{"compound": "CuAu6Al", "space_group": "P4/mmm", "method": "DFT-PBEsol", "near-Fermi-level density of states (DOS, window half-width ≈ 0.4 eV) [states/eV per atom]": 0.336}
{"compound": "1T''-VTe2", "space_group": "C2/m", "method": "DFT-HSE06", "near-Fermi-level density of states (DOS, window half-width ≈ 0.4 eV) [states/eV per atom]": 0.254}
{"compound": "Ta2Mo9", "space_group": "C2/m", "system": "+2.25% shear strain between [001] and [010]", "method": "DFT-PBEsol", "near-Fermi-level density of states (DOS, window half-width ≈ 0.4 eV) [states/eV per atom]": 0.525, "strain energy Es [meV per atom]": 2.680, "shearing stress [GPa]": 2.408}
{"compound": "Y2ScRu9", "space_group": "R-3m", "method": "DFT-r2SCAN", "near-Fermi-level density of states (DOS, window half-width ≈ 0.4 eV) [states/eV per atom]": 1.087, "spin polarisation of the electronic states near the Fermi level [%]": -3.97, "maximum local spin moment [μ_B]": 0.846}
{"compound": "Magnéli phase V8O15", "system": "ε_[010] = +1.5%, uniaxial", "method": "DFT-r2SCAN", "near-Fermi-level density of states (DOS, window half-width ≈ 0.4 eV) [states/eV per atom]": 0.400, "spin polarisation of the electronic states near the Fermi level [%]": 99.81, "maximum local spin moment [μ_B]": 1.213, "strain energy Es [meV per atom]": 1.986, "applied uniaxial stress (σ > 0 for tension) [GPa]": 4.454}
{"compound": "Sr3In2O4Te2", "space_group": "R-3m", "method": "HSE12", "near-Fermi-level density of states (DOS, window half-width ≈ 0.4 eV) [states/eV per atom]": 0.189}
{"compound": "VNi", "space_group": "Pmma", "method": "DFT-PBEsol", "near-Fermi-level density of states (DOS, window half-width ≈ 0.4 eV) [states/eV per atom]": 0.982, "isotropic shear modulus μ (Hill approximation) [GPa]": 94.12, "polycrystalline Young's modulus (Hill) [GPa]": 248.2, "ΔE relative to the CsCl-type structure [meV per atom]": -230.4, "Poisson's ratio from the Hill-averaged bulk and shear moduli": 0.318, "vL (polycrystal) [km s⁻¹]": 6.662}
{"compound": "La2BiTe", "space_group": "Cmme", "system": "+1.5% equibiaxial strain in (001), other strain components zero", "method": "BEEF-vdW", "near-Fermi-level density of states (DOS, window half-width ≈ 0.4 eV) [states/eV per atom]": 0.799}
{"compound": "TiNi5", "space_group": "P63/mmc", "method": "optB86b-vdW", "near-Fermi-level density of states (DOS, window half-width ≈ 0.4 eV) [states/eV per atom]": 1.291}
{"compound": "TiNiSi-type MnCoGe", "system": "[100]–[001] shear strain: +2.25%", "method": "DFT-r2SCAN", "near-Fermi-level density of states (DOS, window half-width ≈ 0.4 eV) [states/eV per atom]": 0.354, "spin polarisation of the electronic states near the Fermi level [%]": -8.88, "maximum local spin moment [μ_B]": 3.445, "measured": "unstrained MnCoGe (Pnma): ordered moment 3.54 μB (for Mn, 1.2 K, neutron powder diffraction)"}
{"compound": "Cu2GeSe3", "space_group": "Cm", "method": "DFT-HSE06", "near-Fermi-level density of states (DOS, window half-width ≈ 0.4 eV) [states/eV per atom]": 0.193}
{"compound": "Ag3AsO4", "space_group": "P-43n", "system": "at 4 gigapascals", "method": "DFT-r2SCAN", "near-Fermi-level density of states (DOS, window half-width ≈ 0.4 eV) [states/eV per atom]": 0.250}
{"compound": "Pt2SbN3", "space_group": "P21", "method": "DFT-PBEsol", "near-Fermi-level density of states (DOS, window half-width ≈ 0.4 eV) [states/eV per atom]": 0.246}
{"compound": "ordered Ni3In0.5Al0.25Ga0.25", "space_group": "I4/mmm", "method": "TM", "near-Fermi-level density of states (DOS, window half-width ≈ 0.4 eV) [states/eV per atom]": 0.819, "spin polarisation of the electronic states near the Fermi level [%]": -36.18, "maximum local spin moment [μ_B]": 0.393}
{"compound": "ordered Hf0.25Zr0.25Ti0.5CuSi2", "space_group": "I4mm", "method": "DFT-r2SCAN", "near-Fermi-level density of states (DOS, window half-width ≈ 0.4 eV) [states/eV per atom]": 0.385}
{"compound": "BaRhSi", "space_group": "P213", "system": "biaxially strained by -1% in the (110) plane", "method": "DFT-PBEsol", "near-Fermi-level density of states (DOS, window half-width ≈ 0.4 eV) [states/eV per atom]": 0.703, "strain energy Es [meV per atom]": 1.212, "mean in-plane stress (negative in compression) [GPa]": -0.764}